monoclinic SnGeSb2Te5 (#8)
functional: PET-MAD-S 1.6 (machine-learned potential)
formation enthalpy: -0.1 eV atom⁻¹

CaZrO3 (P3m1)
functional: GGA-PBE
formation enthalpy: -3.2 eV atom⁻¹
experimental value: CaZrO3 (Pnma): formation enthalpy -1767 kJ/mol (298 K, Kubaschewski's thermochemical tables)

InGa (Pm-3m)
functional: r²SCAN
formation enthalpy: 0.1 eV atom⁻¹

triclinic Sn4Ge4Te9S3 (#1)
functional: optB88-vdW
remark: doubtful: it includes the strain energy of another functional's geometry
formation enthalpy: -0.2 eV atom⁻¹